First-principles data

cubic ZnSO4 [F-43m, No. 216]; r²SCAN+U, scaled to measurement; Eem(Mn²⁺) from r²SCAN+U: 2.70 eV
triclinic Sr3Ga3N5 [P-1, No. 2]; DD-RSH-CAM with spin-orbit coupling; calculated energy gap: 2.97 eV
CaPtGa3 [I4mm]; r²SCAN; formation enthalpy: -0.72 eV/atom
BaTe2F10 [C2/c], (20-1) surface; r²SCAN+rVV10; surface energy γ: 0.31 J/m²
monoclinic Hf3Zr2Ni2 [C2/m, No. 12]; r²SCAN; theoretical density: 10.33 g/cm^3; formation energy ΔEcp relative to the most competing phases: 33 meV/atom; atomization energy per atom: 5.95 eV/atom; DOS at the Fermi level: 0.80 per eV per atom
orthorhombic Sn4TeS3 [Pmn21, No. 31], (100) face; band alignment in G0W0 (on r²SCAN's bands); G0W0 ionization potential: 4.87 eV; G0W0 electron affinity: 4.02 eV
Ra3SiO [Pnma]; HSE; cell volume per atom: 33.9 Å^3/atom
tetragonal Cu2As [P4/nmm, No. 129], (201) face; r²SCAN; surface energy γ: 0.66 J/m²
YHf2N3 [P63mc]; r²SCAN; net magnetic moment μ: 0.00 μB/atom
tetragonal Ba3Tm2O6 [I4/mmm, No. 139]; r²SCAN; ionisation energy of a hydrogen-like donor: 114.6 meV; hydrogenic donor radius: 3.1 Å; static permittivity εs in the screened Coulomb potential of a point charge: 24.5
monoclinic Na3Cu2FeO6 [C2/m, No. 12]; r²SCAN+U; theoretical density: 4.70 g/cm^3; formation energy ΔEcp relative to the most competing phases: 30 meV/atom
1T-Sc2CCl2 [P-3m1]; HSE; calculated energy gap: 1.63 eV
Cs6K7 [P63/mmc]; r²SCAN+rVV10; modulus of elasticity in shear: 1 GPa; E-modulus: 3 GPa
orthorhombic (NO2)7Sb8(PO2)F48 [Immm, No. 71]; HSE; calculated energy gap: 5.52 eV
Zr4ZnGa [I422]; r²SCAN; incompressibility: 107 GPa
Sc2TeO6 [P42/mnm]; r²SCAN; theoretical density: 4.90 g/cm^3; formation energy ΔEcp relative to the most competing phases: 11 meV/atom; atomization energy per atom: 5.73 eV/atom
CeRhSi2 [Cmcm]; r²SCAN; theoretical density: 6.70 g/cm^3; formation energy ΔEcp relative to the most competing phases: 14 meV/atom; atomization energy per atom: 5.66 eV/atom; DOS at the Fermi level: 0.87 per eV per atom
InO [I4/mmm], start: r²SCAN; GW (G0W0@r²SCAN); calculated energy gap: 1.91 eV
kesterite Ag2ZnGeS4; G0W0 with spin-orbit coupling; calculated energy gap: 2.20 eV [measured: Ag2ZnGeS4 (phase not stated): band gap = 2.5 eV (powder)]
trigonal Ag2MoBr6 [P-31c, No. 163]; HSE; calculated smallest direct gap: 0.27 eV
orthorhombic SnGeO4 [Cmmm, No. 65]; r²SCAN; theoretical density: 6.60 g/cm^3; formation energy ΔEcp relative to the most competing phases: 49 meV/atom; atomization energy per atom: 4.84 eV/atom
monoclinic Tm4Co2Cd3 [P2/m, No. 10]; r²SCAN; modulus of elasticity in shear: 33 GPa; E-modulus: 84 GPa
trigonal Mg5CdS6 [P31m, No. 157], (21-30) face; r²SCAN+rVV10; surface energy γ: 0.72 J/m²
orthorhombic Tb2AlTe [Cmcm, No. 63]; r²SCAN; formation enthalpy: -1.07 eV/atom
orthorhombic Ba4CaSnSi8B4O28 [Fmm2, No. 42]; PBE0; calculated energy gap: 5.41 eV
β-SnS [Cmcm], interstitial H; a hydrogen-like model (on r²SCAN+rVV10's band mass) (remark: a hydrogen-like estimate); ionization energy of the deepest defect level, measured from the nearer band edge: 0.00 eV; donor CTL below the CB minimum: 0.00 eV
TlBiP2S6 [P21]; HSE; calculated energy gap: 2.46 eV [measured: optical gap = 1.81 eV (at 298 K, by diffuse reflectance)]
orthorhombic Tm4PtGe3 [Pmm2, No. 25]; r²SCAN; theoretical density: 10.44 g/cm^3; formation energy ΔEcp relative to the most competing phases: 30 meV/atom; DOS at the Fermi level: 0.54 per eV per atom
rhombohedral Rb2Sn2O3 [R-3m, No. 166]; r²SCAN+rVV10; theoretical density: 4.78 g/cm^3; formation energy ΔEcp relative to the most competing phases: -53 meV/atom; atomization energy per atom: 4.07 eV/atom
rhombohedral Y6WO12 [R-3, No. 148], gap: HSE06; the Bethe-Salpeter equation (on r²SCAN's bands, from HSE06's gap); energy of the lowest optically active exciton (with Eg from HSE06): 3.88 eV
monoclinic Na2Zn2S3 [C2/c, No. 15], (20-1) face; r²SCAN+rVV10; surface energy γ: 0.46 J/m²
tetragonal SrInP [P4/nmm, No. 129]; r²SCAN; cell volume per atom: 29.1 Å^3/atom